With HSE06, we obtain for Mg2LiInSe4 (Cm) a volume of 26 Å³/atom.

Calculations on GaN with PBEsol+D3 yield a volume of 11 Å³/atom. Experimentally, it has a volume of 11.52 Å³/atom (diffraction).

With LDA, we obtain for LiSbS (P21/m) a volume of 22 Å³/atom.

With r²SCAN, we obtain for RhCu2 (I4/mmm) a volume of 12 Å³/atom.

With PET-OMat-S (machine-learned potential), we obtain for VPd5Zn (P4/mmm) a volume of 16 Å³/atom.

Calculations on AuLaO2 (P63/mmc) with HSE06 yield a volume of 16 Å³/atom.

With AM05, we obtain for CaBi2ZrO6 (R3) (at 6 gigapascals) a volume of 14 Å³/atom.

Calculations on CaAgBi (F-43m) with vdW-DF-cx yield a volume of 27 Å³/atom.

Calculations on Nb2MoRu9 (P-3m1) with LDA yield a volume of 14 Å³/atom.

With r²SCAN, we obtain for LiSe8 (C2) a volume of 28 Å³/atom.

Calculations on Cs2AgBiCl6 double perovskite (Fm-3m) (-2.4% biaxial strain in the (001) plane) with rev-vdW-DF2 yield a volume of 31 Å³/atom. Measurements on unstrained Cs2AgBiCl6 (Fm-3m) find a volume of 31.43 Å³/atom (293 K, diffraction).

Calculations on AlB3N4 (P-4m2) (+3.6% biaxial strain in the (001) plane) with CHGNet 0.3.0 (machine-learned potential) yield a volume of 7 Å³/atom.